At the SevenNet-l3i5 (machine-learned potential) level, Ru3PtSiGe3 (No. 6) shows a volume of 15.1 Å³/atom.
At the GGA-PBEsol level, NiCo2Si6 (No. 164) shows a density of states within about 0.2 eV of the Fermi level of 0.232 states/eV per atom.
According to GGA-PBE, Sr2Fe2O5 (Ima2) (no spin) has a density of states within about 0.4 eV of the Fermi level of 1.048 states/eV per atom and an energy relative to the ferromagnetic start of 1050 meV per Fe atom.
According to r²SCAN, rock-salt CaS (Fm-3m) has a mean electron effective mass of 0.42 m_e.
At the GGA-PBE level, Ni8CoFe2Mn (No. 12) (-1% [100] uniaxial strain) shows a density of states within about 0.4 eV of the Fermi level of 0.876 states/eV per atom, a spin polarisation near the Fermi level of -38.34 %, a largest spin moment on one atom of 3.186 μB, an energy relative to the unstrained cell of 0.926 meV/atom and a uniaxial stress, positive in tension of -2.655 GPa.
At the GGA-PBE level, ReWS3Te (No. 156) (remark: doubtful: it includes the strain energy of another functional's geometry) shows a formation energy of -0.32 eV/atom.
At the MACE-MPA-0+D3(BJ) (machine-learned potential) level, VHfO4 (No. 59) (at 8 GPa) shows a volume of 9.8 Å³/atom.
At the MACE-MPA-0 (machine-learned potential) level, SnZrS4 (No. 115) shows a lowest optical phonon at the zone centre (negative if imaginary) of 35.28 cm⁻¹.
According to GGA-PBEsol, Ti4AlSiC2 (Pm) has a volume of 13.1 Å³/atom.
At the PBE+U level, V2K3RbO6 (No. 193) shows a net magnetic moment of 0.17 μB/atom.
At the PBEsol+SOC level, BST50 (BaSrTi2O6) (No. 160) ((0001)-plane biaxial strain: -2%) shows an energy relative to the unstrained cell of 11.56 meV/atom and a mean in-plane stress, positive in tension of -7.819 GPa.
At the MACE-MPA-0 (machine-learned potential) level, Cd6S3SeTe2 (No. 25) shows a lowest optical phonon at the zone centre (negative if imaginary) of 26.72 cm⁻¹.
According to LDA, Al3AsSb2 (No. 44) ((001)-plane biaxial strain: +0.8%) has a lowest optical phonon at the zone centre (negative if imaginary) of 64.63 cm⁻¹.
At the PET-MAD-S 1.6 (machine-learned potential) level, PbSiGe2 (No. 160) shows an elastic constant C44 of 25.74 GPa.
At the LDA level, CuGaO2 (Cmc21) (at 2.5 GPa) (remark: doubtful) shows a density of states within about 0.2 eV of the Fermi level of 0.145 states/eV per atom.
According to GGA-PBE, In7P5As2 (No. 160) has a lattice constant a of 4.261 Å, a lattice constant c of 73.03 Å, a density of 4.809 g/cm³, a mean distance to the nearest neighbour of 2.596 Å, a shortest distance from As to its first shell of neighbours of 2.638 Å and a longest distance from As to its first shell of neighbours of 2.673 Å.
At the GGA-PBEsol level, zinc-blende SiGe shows a shear modulus (Hill average) of 57.49 GPa, a Young's modulus (Hill average) of 139.4 GPa, an elastic constant C11 of 138.0 GPa, an elastic constant C12 of 52.15 GPa and an elastic constant C44 of 69.90 GPa.
According to rVV10, MoW3Se7Te (No. 8) (strained +1.12% in shear between [001] and [010]) (remark: doubtful: the k-points may have missed a band edge, or a crossing of bands) has a mean electron effective mass of 0.60 m_e.
According to GGA-PBEsol, hexagonal vanadium disilicide (-0.8% [11-20] uniaxial strain) has a volume of 12.5 Å³/atom. Experiment gives unstrained VSi2 (P6422) a volume of 12.82 Å³/atom (diffraction).
According to PET-OMAD-S (machine-learned potential), a two-dimensional structure of In2SeS has a lowest optical phonon at the zone centre (negative if imaginary) of 31.66 cm⁻¹.
According to MACE-MPA-0 (machine-learned potential), TiZrSrBaO6 (No. 131) has a formation energy of -3.31 eV/atom.
At the GGA-PBEsol level, NiPtCu6 (No. 123) shows a density of states within about 0.2 eV of the Fermi level of 0.489 states/eV per atom.
According to GGA-PBE, CaAgAs (P-62m) (-1.6% biaxial strain in the (0001) plane) has a strain normal to the (0001) plane of 1.141 %.
According to r²SCAN, Sn4SSe5Te2 (No. 156) has a density of states within about 0.4 eV of the Fermi level of 0.226 states/eV per atom.